Simulation summary

* Mg2LaCuP3 (P63/mmc): GGA-PBEsol (remark: without LO-TO splitting) highest-frequency Γ mode without LO–TO splitting 380 1/cm
* Ir4NiAu (P4/mmm): DFT-LDA DOS within ~0.2 eV of EF 1.127 states/eV per atom
* Ca2O2BrCl2 (C2/m): r2SCAN meta-GGA ρ_calc 2.893 g cm⁻³, average distance from each atom to its closest neighbor 2.281 Å, length of lattice vector a 12.84 Å, cell length b 4.309 Å, c-axis lattice parameter 5.462 Å, angle β between the conventional lattice vectors a and c 92.39 °
* Mo2WB6 (R-3m): HSE06 hybrid DFT formation energy -0.21 eV per atom
* CaMg2Bi2 (P-3m1): WC V/N 29.6 Å³ per atom; vs experiment: volume = 29.57 Å³/atom (173 K, diffraction)
* 2H-tungsten(IV) selenide (P63/mmc), under 1 GPa: DFT-LDA V/N 19.1 Å³ per atom; vs experiment: WSe2 (P63/mmc) at ambient pressure: volume = 20.15 Å³/atom (diffraction)
* KTlH2F4 (I422): PET-MAD-S 1.6 (machine-learned potential) V/N 14.4 Å³ per atom
* ScRhGa5 (P4/mmm): HISS frequency of the lowest Γ-point optical mode (negative values denote imaginary frequencies) 97.87 1/cm
* bct Sn (I4/mmm): PET-MAD-S 1.6 (machine-learned potential) V/N 27.0 Å³ per atom; vs experiment: volume = 29.51 Å³/atom (diffraction)
* ScHfRuCu (F-43m): HSE06 hybrid DFT formation energy -0.53 eV per atom
* PtCuAg2 (P4mm): PBEsol+SOC DOS within ~0.2 eV of EF 0.427 states/eV per atom, mean Fermi speed 6.702 10⁵ m/s
* CaF2-type iron disilicide, (111) plane strained biaxially by +0.5%: GGA-PBEsol DOS within ~0.2 eV of EF 0.875 states/eV per atom, mean Fermi speed 4.051 10⁵ m/s, energy relative to the unstrained structure 0.378 meV atom⁻¹, mean in-plane stress σ∥ (positive = tensile) 1.006 GPa
* CaBe2N2 (I4/mcm): LAK V/N 10.6 Å³ per atom; vs experiment: volume = 10.64 Å³/atom (diffraction)
* ZnSiSbAs (I212121): r2SCAN meta-GGA calculated band-gap energy 0.70 eV
* tin(IV) hydride (I-43m): DD-RSH-CAM calculated direct gap Eg,dir 9.044 eV
* ordered Cs1.5Rb0.5Te (P-4m2): vdW-DF3-opt1 Debye temperature (elastic) 91.61 K
* Fr2NbSeI3Cl2 (Cm): r2SCAN meta-GGA formation energy -1.48 eV per atom
* CdZrCu4 (F-43m): r²SCAN+rVV10 formation energy -0.18 eV per atom
* RbVCl3 (P63/mmc): HSE06 hybrid DFT (remark: not the ground state; doubtful: the run may have ended in a false, metastable or unconverged electronic or spin state) calculated band-gap energy 0.00 eV
* Cu2CdPbS2Se2 (C2), shear strain of +1.2% between the [010] and [100] directions: GGA-PBEsol frequency of the lowest Γ-point optical mode (negative values denote imaginary frequencies) 52.20 1/cm
* IrWO5 (I4mm): OFR2 formation energy -1.17 eV per atom
* TaW5 (Cmmm), -3.6% uniaxial strain along [001], other dimensions held: HISS DOS within ~0.2 eV of EF 0.218 states/eV per atom, energy relative to the unstrained structure 36.78 meV atom⁻¹, uniaxial stress (tension positive) -21.35 GPa
* ordered AuBr1.5Cl0.5 (Pm), under 2 GPa: HSE06+D3(BJ) V/N 24.8 Å³ per atom
* burnt lime, uniaxial strain ε = +1.6% along [110]: GGA-PBEsol (remark: without LO-TO splitting) highest-frequency Γ mode without LO–TO splitting 286 1/cm; vs experiment: unstrained CaO (Fm-3m): highest zone-centre phonon = 295 cm⁻¹ (infrared dielectric response)